Simulation summary

tetragonal Co8W3Nb [P-4m2]; SevenNet-l3i5 (machine-learned potential); volume: 12.3 A^3/atom
(100)-oriented orthorhombic Hg2Cd3SeTe4 surface [Imm2], 6.8 Å thick film; HSE06; E_vac − E_VBM: 5.55 eV
tetragonal AuIr3Y4 [P4/mmm]; MS2; near-Fermi-level density of states (DOS, window half-width ≈ 0.4 eV): 0.451 states/eV per atom
trigonal Al6In2P5As3 [P3m1], neutral In vacancy (next to 4 P), pure-element reservoirs, 64-atom supercell; optB86b-vdW (remark: doubtful: it includes the strain energy of another functional's geometry); defect formation energy: 3.33 eV
HfTaV2Ge2 [P4mm], neutral Hf vacancy, 24-atom cell, from the pure elements; r²SCAN+SOC (remark: doubtful: it includes the strain energy of another functional's geometry); defect formation energy: 3.73 eV
rhombohedral Ga2B5P6Sb [R3m], neutral P vacancy (site 6 of 6), pure-element reservoirs, 42-atom supercell; LDA (remark: doubtful: it includes the strain energy of another functional's geometry); defect formation energy: 1.80 eV
monoclinic Cd3Mg3S4Te2 [Cm], Li on the Mg site (site 1 of 3), sublattice concentration 1/9; HSE06 (remark: doubtful); substitutional energy: 1.25 eV
MnCo4Ga5 [P4/mmm], (110) surface, 5.9 Å film; HSE06; calculated E_gap: 0.00 eV
BeO [P42/mnm], Pt substituting for Be, 12.5% Pt; rev-vdW-DF2; net μ_spin per cell: 1.997 Bohr magnetons; largest on-site spin moment: 1.133 Bohr magnetons
HgZnTe2 [P2], Ga substituting for Zn (site 2 of 2), 1 in 6; SG4 (remark: doubtful: it includes the strain energy of another functional's geometry); substitutional energy: 0.73 eV
SrScP [P4/nmm]; PBEsol; elastic stiffness c33: 30.51 GPa; elastic stiffness c44: 15.90 GPa; Poisson's ratio from the Hill-averaged bulk and shear moduli: 0.183; polycrystalline longitudinal elastic wave velocity vl: 4.154 km/s; polycrystalline transverse sound velocity: 2.588 km/s; Debye temperature derived from elastic moduli: 282.6 K
orthorhombic BiAg3Se4 [Pmn21], As on the Se site (site 1 of 3), sublattice concentration 1/16; OFR2 (remark: doubtful: it includes the strain energy of another functional's geometry); substitutional energy: 0.76 eV
tetragonal ZnNi9Ti2 [P4/mmm], neutral antisite Ni on the Ti sublattice, supercell size: 48 atoms; PBEsol (remark: doubtful); near-Fermi-level density of states (DOS, window half-width ≈ 0.4 eV): 0.976 states/eV per atom; net μ_spin per cell: 6.88 Bohr magnetons; largest on-site spin moment: 0.749 Bohr magnetons
CdZn3S3Se [Amm2]; r2SCAN; lattice parameter a: 3.918 Å; lattice parameter b: 7.934 Å; c: 11.18 Å
tetragonal Au3Ni [P4/mmm]; r2SCAN; lattice parameter a: 2.913 Å; c: 7.411 Å
(11-20)-oriented rhombohedral AlNiPtCo surface [R3m], 8.1 Å thick film; PBEsol; magnetic moment per atom: 0.51 Bohr magnetons per atom
orthorhombic MnSc2TeO8 [Cmmm], neutral O vacancy (next to 1 Mn and 2 Sc), supercell size: 24 atoms; DD-PBE0; calculated largest energy gap near the Fermi level: 2.454 eV; calculated HOMO-LUMO gap: 2.454 eV; net μ_spin per cell: 8 Bohr magnetons; largest on-site spin moment: 3.432 Bohr magnetons
(101)-oriented tetragonal Al3FeMn2 surface [P4/mmm], 5.4 Å thick film; PBEsol; surface formation energy: 2.33 J/m2
LiMnO2 [Fddd]; HSE06; calculated largest energy gap near the Fermi level: 3.580 eV; calculated HOMO-LUMO gap: 3.580 eV; largest on-site spin moment: 3.446 Bohr magnetons; vs measured: LiMnO2 (Pmmn): ordered moment = 3.69 μB (for Mn, at 11 K, by neutron diffraction, on a powder)
trigonal Ga2ZnAu2 [P-3m1]; r2SCAN; lattice parameter a: 4.407 Å; c: 5.317 Å; crystallographic density Dx: 11.12 g/cm³; average nearest-neighbor distance ⟨dNN⟩: 2.588 Å; shortest nearest-neighbor distance: 2.554 Å
delafossite CuYO2 [R-3m], Nb on the Cu site, 25% Nb-doped; MS1 (remark: doubtful: the cells may differ in a second way, such as a distortion that only some of them made, so their differences needn't come from the stated change); largest on-site spin moment: 1.310 Bohr magnetons
cubic Al2Pd [Fm-3m], Zr on the Al site, sublattice concentration 1/16; AM05 (remark: doubtful: it includes the strain energy of another functional's geometry); substitutional energy: 0.76 eV
(10-11)-oriented trigonal In2Mg7 surface [P-31m], 8.1 Å thick film; HSE06; calculated E_gap: 0.00 eV
tetragonal SnMg2SiP4 [I-4]; LC-ωPBE; calculated largest energy gap near the Fermi level: 6.619 eV; calculated HOMO-LUMO gap: 6.619 eV
trigonal Sc3YC2S2 [P3m1]; PET-OMAD-S (machine-learned potential); elastic stiffness c44: 92.63 GPa; Poisson's ratio from the Hill-averaged bulk and shear moduli: 0.206
rhombohedral Zn2CdMg2Se5 [R3m]; PBEsol; harmonic average of the effective mass of holes over crystal directions: 0.357 m_0
tetragonal ZnWNb14 [P4/mmm], neutral Nb vacancy (site 1 of 5), pure-element reservoirs, 32-atom supercell; PET-MAD-S 1.6 (machine-learned potential); defect formation energy: 2.36 eV
Zr3Ti3Ge2Si [P-62m], (10-10) surface, 6.1 Å film; r²SCAN+SOC; calculated E_gap: 0.00 eV
(101)-oriented tetragonal SnAu2Sr3 surface [P4/mmm], 3.6 Å thick film; SOGGA (remark: doubtful: it includes the strain energy of another functional's geometry); surface formation energy: 0.81 J/m2
CuAuRb2Te2, slab cut parallel to the (100) plane, with a thickness of about 8 Å, orientation given in the ordered crystal's own axes; HSE06; E_vac − E_VBM: 4.12 eV
monoclinic Al4GaN5 [Cm], neutral N vacancy (site 5 of 5), supercell size: 50 atoms; HSE06; calculated largest energy gap near the Fermi level: 2.940 eV; calculated HOMO-LUMO gap: 0.539 eV; net μ_spin per cell: 1 Bohr magnetons; largest on-site spin moment: 0.078 Bohr magnetons
C40 chromium disilicide, Zn on the Si site, sublattice concentration 1/18; BEEF-vdW (remark: doubtful); substitutional energy: 1.05 eV